(NH4)2C4O4 (C2/m): theory against experiment

Volume. Calculations give 9.279 Å³/atom with rVV10, 9.01 Å³/atom with r2SCAN+rVV10, 9.081 Å³/atom with r2SCAN+D3(BJ), 8.675 Å³/atom with DFT (LDA), 9.232 Å³/atom with HSE06+D3, 9.151 Å³/atom with PET-MAD-S 1.6+D3(BJ) (machine-learned potential), 9.484 Å³/atom with optPBE-vdW, 9.319 Å³/atom with HSE06+D3(BJ), 9.691 Å³/atom with vdW-DF and 9.42 Å³/atom with MACE-MPA-0+D3(BJ) (machine-learned potential). Experiment gives 9.35 Å³/atom (diffraction).